First-principles data

| Crystal | Space group | System | Functional | Remark | Result | experiment |
|---|---|---|---|---|---|---|
| MnFe2Al4 | R-3m | at 20 GPa | PBEsol | doubtful | cell length a 4.003 Å; c-axis length 17.70 Å; calculated density 5.567 g/cm³; nearest-neighbor distance averaged over all atoms 2.342 Å; shortest Mn–neighbor distance in the first coordination shell 2.404 Å; first-shell Mn bond distance (max.) 2.621 Å | - |
| PF₃ | P6₃ | - | rev-vdW-DF2 | - | cell length a 5.882 Å; c-axis length 4.847 Å; calculated density 2.012 g/cm³; nearest-neighbor distance averaged over all atoms 1.610 Å; shortest P–neighbor distance in the first coordination shell 1.610 Å; first-shell P bond distance (max.) 1.610 Å | - |
| In₄HgTe₃ | P2/c | - | r2SCAN | - | cell length a 7.681 Å; unit cell dimension b 8.805 Å; c-axis length 7.547 Å; calculated density 7.181 g/cm³; nearest-neighbor distance averaged over all atoms 3.075 Å; conventional unit cell angle β 109.1 ° | - |
| TlCrF₆ | R3̄ | -0.75% biaxial strain in the (0001) plane | PBEsol | - | cell length a 5.076 Å; c-axis length 14.31 Å; calculated density 5.779 g/cm³; nearest-neighbor distance averaged over all atoms 1.932 Å; shortest F–neighbor distance in the first coordination shell 1.894 Å; first-shell F bond distance (max.) 1.894 Å | - |
| Y₂Se₃ | P3̄m1 | - | PBEsol | - | cell length a 4.458 Å; c-axis length 7.495 Å; calculated density 5.340 g/cm³; nearest-neighbor distance averaged over all atoms 2.822 Å; shortest Y–neighbor distance in the first coordination shell 2.749 Å; first-shell Y bond distance (max.) 3.114 Å | Y2Se3 (Fddd): density = 5.13 g/cm³ |
| Y₃Ni₂Ag₃ | P6̄2m | -1% biaxial strain in the (0001) plane | r2SCAN | - | cell length a 7.112 Å; c-axis length 3.677 Å; calculated density 7.296 g/cm³; nearest-neighbor distance averaged over all atoms 2.804 Å; shortest Ni–neighbor distance in the first coordination shell 2.791 Å; first-shell Ni bond distance (max.) 2.827 Å | - |
| Ta3NbFe4Co4Ga4 | P-43m | at 6 GPa | PBEsol | - | cell length a 5.813 Å; calculated density 11.61 g/cm³; nearest-neighbor distance averaged over all atoms 2.515 Å; shortest Ta–neighbor distance in the first coordination shell 2.516 Å; first-shell Ta bond distance (max.) 2.518 Å; ΔV/V_0 -2.405 % | - |
| VCo₃Ni₂ | C2/m | - | PBEsol | doubtful | cell length a 7.790 Å; unit cell dimension b 3.470 Å; c-axis length 4.924 Å; calculated density 9.074 g/cm³; nearest-neighbor distance averaged over all atoms 2.446 Å; conventional unit cell angle β 108.4 ° | - |
| TaCo₂Al₅ | I4/mmm | at 1.5 GPa | r2SCAN | - | cell length a 3.880 Å; c-axis length 14.18 Å; calculated density 6.748 g/cm³; nearest-neighbor distance averaged over all atoms 2.467 Å; shortest Ta–neighbor distance in the first coordination shell 2.744 Å; first-shell Ta bond distance (max.) 2.850 Å | - |
| Na2MnF6 | P-31m | no spin | r2SCAN | - | cell length a 5.299 Å; c-axis length 4.496 Å; calculated density 3.264 g/cm³; nearest-neighbor distance averaged over all atoms 1.912 Å | - |
| Co2FeSi | Fm-3m | - | PBEsol | - | cell length a 5.543 Å; calculated density 7.869 g/cm³; nearest-neighbor distance averaged over all atoms 2.400 Å | a = 5.66 Å (full-Heusler L2_1) |
| Zr2MnCu | Immm | +1.5% biaxial strain in the (001) plane | r2SCAN | - | cell length a 6.495 Å; unit cell dimension b 6.544 Å; c-axis length 12.70 Å; calculated density 7.403 g/cm³; nearest-neighbor distance averaged over all atoms 2.777 Å; shortest Cu–neighbor distance in the first coordination shell 2.787 Å | - |
| InAl3N2P2 | P3m1 | - | r2SCAN | - | cell length a 3.514 Å; c-axis length 12.03 Å; calculated density 3.686 g/cm³; nearest-neighbor distance averaged over all atoms 2.104 Å | - |
| La₃RuSn | Pm3̄m | - | r2SCAN | - | cell length a 5.432 Å; calculated density 6.596 g/cm³; nearest-neighbor distance averaged over all atoms 2.941 Å | - |
| NdNi₄Cu | Cmmm | - | PBEsol | - | cell length a 4.836 Å; unit cell dimension b 8.467 Å; c-axis length 3.951 Å; calculated density 9.086 g/cm³; nearest-neighbor distance averaged over all atoms 2.467 Å; shortest Nd–neighbor distance in the first coordination shell 2.755 Å | - |
| γ-InSe | R3m | +1.2% biaxial strain in the (10-10) plane | HSE06+D3 | - | cell length a 4.026 Å; c-axis length 26.00 Å; calculated density 5.246 g/cm³; nearest-neighbor distance averaged over all atoms 2.640 Å; shortest Se–neighbor distance in the first coordination shell 2.639 Å; first-shell Se bond distance (max.) 2.647 Å | unstrained InSe (rhombohedral, R3m): a = 4 Å (X-ray diffraction), density = 5.53 g/cm³ |
| Cu₃VSe₄ | Imm2 | - | r2SCAN | - | cell length a 7.701 Å; unit cell dimension b 7.900 Å; c-axis length 10.99 Å; calculated density 5.539 g/cm³; nearest-neighbor distance averaged over all atoms 2.362 Å; minimum distance from Cu to any other atom 2.362 Å | - |
| Pd2PtCd2O8 | C2/m | - | r2SCAN | - | cell length a 10.82 Å; unit cell dimension b 6.109 Å; c-axis length 5.249 Å; calculated density 7.690 g/cm³; nearest-neighbor distance averaged over all atoms 2.036 Å; conventional unit cell angle β 108.7 ° | - |
| BTe₃O₃F₁₅ | P6₃/m | +3% biaxial strain in the (0001) plane | HSE06+D3 | - | cell length a 9.441 Å; c-axis length 9.032 Å; calculated density 3.461 g/cm³; nearest-neighbor distance averaged over all atoms 1.748 Å; shortest Te–neighbor distance in the first coordination shell 1.831 Å; first-shell Te bond distance (max.) 1.880 Å | unstrained BTe3O3F15 (P63/m): a = 9.218, c = 9.207 Å (diffraction) |
| CdSn₂S₃ | I4/mmm | I4/mmm order | r²SCAN+rVV10 | - | cell length a 4.051 Å; c-axis length 16.98 Å; calculated density 5.316 g/cm³; nearest-neighbor distance averaged over all atoms 2.662 Å | - |
| BaMg2LaFe | P4/mmm | - | r2SCAN | - | cell length a 5.393 Å; c-axis length 4.882 Å; calculated density 4.453 g/cm³; nearest-neighbor distance averaged over all atoms 2.782 Å; shortest Fe–neighbor distance in the first coordination shell 2.441 Å; first-shell Fe bond distance (max.) 2.696 Å | - |
| Ti2Ni2SiGe | P21/m | - | r2SCAN | - | cell length a 6.180 Å; unit cell dimension b 3.678 Å; c-axis length 7.039 Å; calculated density 6.515 g/cm³; nearest-neighbor distance averaged over all atoms 2.406 Å; conventional unit cell angle β 90.52 ° | - |
| GeH4 | P212121 | - | r²SCAN+rVV10 | doubtful: two programs disagree under rev-vdW-DF2 | cell length a 4.446 Å; unit cell dimension b 7.065 Å; c-axis length 7.884 Å | a = 7.356, b = 8.159, c = 4.539 Å (5 K, time-of-flight neutron powder diffraction, on the paper's own axes) |
| NaGaCr2O8 | C2/m | - | HSE06 | - | cell length a 8.575 Å; unit cell dimension b 5.447 Å; c-axis length 6.951 Å; calculated density 3.321 g/cm³; nearest-neighbor distance averaged over all atoms 1.719 Å; conventional unit cell angle β 89.90 ° | - |
| Ti₃Nb₃Ge₄ | Amm2 | -1% biaxial strain in the (001) plane | r2SCAN | - | cell length a 3.474 Å; unit cell dimension b 9.515 Å; c-axis length 9.737 Å; calculated density 7.356 g/cm³; nearest-neighbor distance averaged over all atoms 2.571 Å; shortest Nb–neighbor distance in the first coordination shell 2.628 Å | - |
| YZrNO₂ | I2₁2₁2₁ | at 12 GPa | HSE06 | - | cell length a 5.576 Å; unit cell dimension b 5.650 Å; c-axis length 7.917 Å; calculated density 6.022 g/cm³; nearest-neighbor distance averaged over all atoms 2.104 Å; shortest N–neighbor distance in the first coordination shell 2.029 Å | - |
| BaCu₂P₂ | P4/nmm | +3% biaxial strain in the (001) plane | r2SCAN | - | cell length a 4.428 Å; c-axis length 9.622 Å; calculated density 5.745 g/cm³; nearest-neighbor distance averaged over all atoms 2.637 Å; shortest Cu–neighbor distance in the first coordination shell 2.447 Å; lattice strain Δd/d_0 of the (001) planes -2.670 % | - |
| Mn₂FePtNi₄Pd₄ | P1 | - | PBEsol | - | cell length a 5.257 Å; unit cell dimension b 5.272 Å; c-axis length 6.393 Å; calculated density 11.02 g/cm³; nearest-neighbor distance averaged over all atoms 2.555 Å | - |
| PtNiSi₂ | Pm | -0.8% biaxial strain in the (001) plane | r2SCAN | - | cell length a 5.315 Å; unit cell dimension b 3.434 Å; c-axis length 11.75 Å; calculated density 9.598 g/cm³; nearest-neighbor distance averaged over all atoms 2.329 Å; shortest Ni–neighbor distance in the first coordination shell 2.255 Å | - |
| InAl4As4Sb | R3m | -1% biaxial strain in the (0001) plane | HSE06 | - | cell length a 4.100 Å; c-axis length 51.10 Å; calculated density 4.314 g/cm³; nearest-neighbor distance averaged over all atoms 2.487 Å; shortest As–neighbor distance in the first coordination shell 2.444 Å; first-shell As bond distance (max.) 2.637 Å | - |
| Ba2InP2 | Cmc21 | - | r2SCAN | - | cell length a 4.332 Å; unit cell dimension b 16.54 Å; c-axis length 9.051 Å; calculated density 4.624 g/cm³; nearest-neighbor distance averaged over all atoms 2.865 Å | - |
| TaWIr₃Co₃ | Amm2 | - | r2SCAN | - | cell length a 4.316 Å; unit cell dimension b 5.404 Å; c-axis length 9.209 Å; calculated density 17.29 g/cm³; nearest-neighbor distance averaged over all atoms 2.602 Å; shortest W–neighbor distance in the first coordination shell 2.576 Å | - |